Simulation summary

crystal  space group  system  method  remark  formation enthalpy [eV atom⁻¹]  expt.
monoclinic Pd₇Al₃  No. 12  -  vdW-DF-cx  doubtful: it includes the strain energy of another functional's geometry  -0.73  -
Heusler VCo₂Ga  -  -  r²SCAN  -  -0.33  formation enthalpy = -113.6 kJ/mol (powder, 298 K, high-temperature direct synthesis calorimetry)
orthorhombic La₂AgAuSn₄  No. 38  -  PET-OMat-S (machine-learned potential)  -  -0.54  -
Ru3NiGe4  Pm  -  BEEF-vdW  doubtful: it includes the strain energy of another functional's geometry  -0.21  -
rhombohedral LiIrPb₂O₆  No. 146  -  r²SCAN  -  -1.19  -
tetragonal Sr₂Cu₂CdO₂Se₂  No. 139  -  GAM  -  -1.01  -
rhombohedral Ga₅N₄P  No. 160  -  PET-MAD-S 1.6 (machine-learned potential)  -  -0.48  -
LaCoGaSi  Cmcm  -  MACE-MPA-0 (machine-learned potential)  -  -0.65  -
OsGaO4  P21/c  -  PBEsol  -  -1.39  -
tetragonal NaCoC₄O₄  No. 119  -  BEEF-vdW  doubtful: it includes the strain energy of another functional's geometry  -0.84  -
rhombohedral H₄PbNCl₃  No. 146  -  PET-MAD-S 1.6+D3(BJ) (machine-learned potential)  -  -0.90  -
trigonal Co₂Al₃  No. 164  -  LDA  -  -0.52  -
monoclinic La₄Zn₄InSn₃  No. 6  -  HSE06  -  -0.65  -
RbTlP  C2/m  -  LDA  -  -0.28  -
Bi2Sb2Se3  R-3m  -  rev-vdW-DF2  -  -0.28  -
TiSn2Te6  R-3  R-3 order with 33% unlike pairs  rev-vdW-DF2  -  -0.29  -